- rhombohedral Cd₂NH in R3̄m, #166: LDA second-order elastic constant C44 -43.88 GPa
- CdGa4Bi4S in R3m: HISS cell volume per atom 30.1 A^3/atom
- tetragonal ScAu₄ in I4/m, #87, +2.4% [110] uniaxial strain, lateral dimensions fixed: HSE06 lowest zone-center optical phonon frequency (negative if imaginary) 69.16 1/cm
- tetragonal Na₂BaPtO₄ in I4̄m2, #119: PBEsol (remark: without LO-TO splitting) top zone-centre optical mode 693 1/cm
- rhombohedral Sb₂Se₂Te in R3m, #160: rVV10 formation energy from the elements -0.22 eV atom⁻¹
- rhombohedral MgHfO₃ in R3̄, #148: PET-OMat-S (machine-learned potential) (remark: without LO-TO splitting) top zone-centre optical mode 648 1/cm
- tetragonal Pt₄Cu in I4/mmm, #139: EAM (force field) cell volume per atom 14.2 A^3/atom
- K2TeBr4I2 in I4/m: PBEsol lowest zone-center optical phonon frequency (negative if imaginary) 18.48 1/cm, average electronic part of the relative permittivity 4.693, long-wavelength refractive index n∞ averaged over polarisation directions 2.166, linear birefringence (e-ray index minus o-ray index) 0.199
- TiPt6Pd in P4/mmm, at 15 GPa: rMS-RPBEl cell volume per atom 14.1 A^3/atom
- orthorhombic InSnF₅ in Immm, #71: HSE06 calculated smallest direct gap 3.953 eV
- tetragonal Hf₅W in P4/mmm, #123: PBEsol average DOS within approximately ±0.2 eV of the Fermi level 1.457 states/eV per atom, shear modulus (VRH average) 46.74 GPa, modulus of elasticity (Hill average) 124.3 GPa, second-order elastic constant C11 192.8 GPa, second-order elastic constant C12 90.26 GPa, second-order elastic constant C13 100.2 GPa
- monoclinic LaAl₂In₃Te₆ in Cm, #8: PET-OMat-S (machine-learned potential) cell volume per atom 32.2 A^3/atom
- orthorhombic Hf₂TiN in Immm, #71: r²SCAN+SOC cell volume per atom 16.2 A^3/atom
- α′-Ag₃In in Pm3̄m, #221: LAK cell volume per atom 20.5 A^3/atom; vs experimental value: volume 17.79 Å³/atom (diffraction)
- trigonal BaPtBiO₆ in P312, #149, under uniaxial strain of -1% in the [112̄0] direction: r2SCAN lattice parameter a 5.456 Å, c-axis lattice parameter 5.776 Å, density ρ 7.166 g/cm3, nearest-neighbor distance averaged over all atoms 2.066 Å, shortest center-to-vertex distance in the Ba coordination polyhedron 2.678 Å, longest Ba bond length in the first coordination shell 2.688 Å
- HfSc2B6 in P6/mmm: r2SCAN average DOS within approximately ±0.2 eV of the Fermi level 0.211 states/eV per atom